Computed values

crystal; space group; method; ΔEf [eV/atom]; measured
K2PbO3; Cmc21; r²SCAN; -1.37; -
CuIn3P2Te2; P-4m2; r²SCAN+rVV10; -0.33; -
YSc2SbTe3; P21/m; r²SCAN+rVV10; -1.39; -
InSiS3; P-31m, no. 162; r²SCAN; -0.72; -
Cu3MgNi4V16O48; C2, no. 5; HSE06; -2.19; -
Na3AgSn2O6; C2/m, no. 12; HSE06; -1.49; -
YNi3Sn2; P6/mmm; r²SCAN; -0.32; -
LaSe2S; Cmcm, no. 63; r²SCAN+D4; -1.56; -
GdSb2O4I; P21/c, no. 14; r²SCAN; -2.06; -
ordered BeTe0.6Se0.4; C2, no. 5; r²SCAN+rVV10; -0.63; -
RbSc2Cl6; C2/m, no. 12; r²SCAN; -2.37; -
Zr3VFe8; P3m1, no. 156; r²SCAN; -0.13; -
ε-Ag2V4O11; C2/m; HSE06; -1.98; -
orthorhombic LaFeO3; Pnma; HSE06; -2.73; formation enthalpy = -1351 kJ/mol, or -2.801 eV/atom (compiled experimental thermochemistry)
Ag2GeSeS2; Cmc21, no. 36; r²SCANh; -0.31; -
Pt3S4; R-3m, no. 166; vdW-DF-cx; -0.35; -